1. Si3CGe2 (space group P3m1), at 2 GPa: GFN1-xTB (tight binding) volume 18.5 Å³ per atom
2. ordered SnSe0.75S1.25 (space group Cm, #8): r²SCAN+rVV10 volume 24.4 Å³ per atom
3. CuGaSe2 (space group P4/mmm, #123), under uniaxial strain of -1.5% in the [001] direction: PET-MAD-S 1.6 (machine-learned potential) volume 18.1 Å³ per atom; vs experiment: unstrained CuGaSe2 (I-42d): volume = 21.76 Å³/atom (293 K, diffraction)
4. CoNiGeSi (space group P21/m), -1% biaxial strain in the (010) plane: PBEsol volume 12.2 Å³ per atom
5. NbWMo (space group Fmm2), +2.4% biaxial strain in the (001) plane: PET-OMat-S (machine-learned potential) volume 17.1 Å³ per atom
6. ZrMoN2 (space group P-6m2, #187), biaxial ε∥ = +0.5%, (0001) plane: PBEsol volume 10.8 Å³ per atom
7. YSi2NbO8 (space group I-4), +1.5% biaxial strain in the (100) plane: PBEsol volume 10.1 Å³ per atom
8. ordered Sn0.25Ge0.25Si0.5O2 (space group P1, #1), biaxial ε∥ = -2.4%, (001) plane: PW91 volume 14.4 Å³ per atom
9. rutile MnF2 (space group P42/mnm): PBE (remark: doubtful: it relaxed to a cell whose proportions differ from the given one's by over 8%) volume 13.6 Å³ per atom; vs experiment: volume = 13.10 Å³/atom (diffraction)
10. B1 HfN, biaxial ε∥ = -2.4%, (001) plane: PBEsol volume 10.9 Å³ per atom; vs experiment: unstrained HfN (Fm-3m): volume = 11.53 Å³/atom (diffraction)
11. CaRu2Ge2 (space group I4/mmm): PBE volume 18.4 Å³ per atom
12. A15 V3Ga (space group Pm-3n): PET-OMat-S (machine-learned potential) volume 13.7 Å³ per atom
13. Fe4PtPdNi2 (space group Pmm2, #25), biaxial ε∥ = -3%, (100) plane: PET-OMat-S (machine-learned potential) volume 11.7 Å³ per atom
14. Ti3Mo3Co7 (space group R3m), +1.5% biaxial strain in the (11-20) plane: PET-OMAD-S (machine-learned potential) volume 12.5 Å³ per atom
15. ordered K0.5Li0.5TaO3 (space group R32, #155): PBE volume 12.3 Å³ per atom
16. ordered Al1.5Ga1.5N2As (space group P3m1, #156), biaxial ε∥ = +0.8%, (0001) plane: PBEsol volume 14.3 Å³ per atom
17. Al5BN3Sb3 (space group Cm, #8), at p = 3 GPa: r2SCAN volume 15.9 Å³ per atom
18. K2BaSnO4 (space group C2/m, #12), biaxial ε∥ = +1.2%, (100) plane: PBEsol volume 17.4 Å³ per atom
19. Ba2MgCl4I2 (space group I4/mmm, #139), at p = 1 GPa: PET-MAD-S 1.6 (machine-learned potential) volume 35.7 Å³ per atom
20. ZrS (space group P4/nmm, #129): LDA volume 16.9 Å³ per atom; vs experiment: volume = 19.88 Å³/atom (diffraction)
21. Ti3CN2 (space group P-3m1, #164): GFN1-xTB (tight binding) volume 9.4 Å³ per atom
22. chalcopyrite BeSnAs2: PET-OMAD-S+D3(BJ) (machine-learned potential) volume 21.2 Å³ per atom
23. Pb2SnTiO6 (space group Fm-3m, #225), at p = 6 GPa: PBEsol volume 12.4 Å³ per atom
24. Li2ZnSnS4 (space group I-4, #82): PBEsol volume 21.1 Å³ per atom
25. Ga2AlSbAs2 (space group Imm2, #44): PBE volume 25.8 Å³ per atom
26. MnFe2Pd4Ni5 (space group Pmm2, #25), biaxial ε∥ = -1%, (001) plane: PBEsol volume 12.2 Å³ per atom
27. ordered Hg0.5Zn0.5S (space group R3m, #160): PBE+D3(BJ)+U volume 22.2 Å³ per atom
28. Ba2SrTi3O9 (space group P4mm, #99), biaxial ε∥ = -1.2%, (001) plane: rigid-ion Morse (force field) (remark: doubtful) volume 12.4 Å³ per atom
29. LiMg2Ag (space group Fm-3m), +1.5% uniaxial strain along [111]: PBEsol volume 18.0 Å³ per atom
30. rutile TiO2, biaxial ε∥ = -1.5%, (001) plane: GFN1-xTB (tight binding) volume 9.1 Å³ per atom; vs experiment: unstrained TiO2 (P42/mnm): volume = 10.41 Å³/atom (diffraction)
31. YErV2O8 (space group I-4, #82): MACE-MPA-0+D3(BJ) (machine-learned potential) volume 12.0 Å³ per atom
32. KLaHfTiO6 (space group F-43m): r2SCAN volume 12.8 Å³ per atom